When orthorhombic osmium diboride is calculated with r²SCAN+rVV10, corrected for spin-orbit coupling, the heat of formation is -0.21 eV per atom.
We ran DD-r²SCANH on SrCd2Sb2 (space group P-3m1) (after r2SCAN+rVV10 structural relaxation) and found that its calculated minimum direct band gap is 0.73 eV.
When CrCl3 (space group C2/m) is calculated with vdW-DF-cx, the total magnetic moment per atom is 0.75 μB per atom. Experimentally, CrCl3 (rhombohedral low-temperature phase, R-3) has a saturation moment per atom of 0.75 μB (in a saturating field, 2 K, magnetization).
When NaYbP2S6 (space group P-1) is calculated with DFT-LDA, the volume per atom is 20.6 A^3/atom.
When double perovskite tricalcium tungstate is calculated with r²SCAN+D3, the calculated band-gap energy is 3.65 eV. As measured, it has a band gap of 3.6 eV (powder, diffuse reflectance).
When CaBi2 (space group Cmcm) is calculated with BLYP, the lattice parameter along the a axis is 4.848 Å, the b lattice parameter is 17.993 Å and the c is 4.662 Å. As measured, it has a = 4.721, c = 4.619 Å (ZrSi2-type orthorhombic, 273 K, Cmcm setting, powder X-ray diffraction, on the paper's own axes).
We ran BEEF-vdW on gamma-copper(I) bromide and found that its TO phonon frequency at Γ is 103 1/cm. When it is measured, the zone-centre TO phonon is 125 cm⁻¹ (zincblende).
We ran LC-ωPBE on thallium tetrathiophosphate (Tl3PS4) (space group Pnma) (after r2SCAN+rVV10 structural relaxation) and found that its calculated minimum direct band gap is 7.01 eV. In experiments on Tl3PS4 (Pnma), the band gap is 2.0 eV (from S K emission and absorption edges, error 0.2 eV, X-ray emission and absorption).
When Ti2AlN (space group P63/mmc) is calculated with vdW-DF-cx, the aggregate shear modulus is 124 GPa, the tensile modulus (isotropic) is 296 GPa, the Poisson coefficient ν in the isotropic approximation is 0.199, the elastic stiffness coefficient c11 is 326 GPa, the elastic stiffness coefficient c12 is 72.3 GPa and the elastic stiffness coefficient c13 is 95.4 GPa. Experimentally, it has a shear modulus of 124 GPa (MAX phase, hexagonal), a Young's modulus of 285 GPa (polycrystal, resonant ultrasound spectroscopy) and a Poisson's ratio of 0.238 (ultrasonic pulse echo).
When Na6Si3OS8 (space group P2_1/c) is calculated with revTPSS, the heat of formation is -1.26 eV per atom.
When Heusler Pd2HfGa is calculated with r²SCAN+D4, the lattice parameter along the a axis is 6.360 Å.
When C14 HfMn2 is calculated with DFT (PBE), the total magnetic moment per atom is 0.39 μB per atom.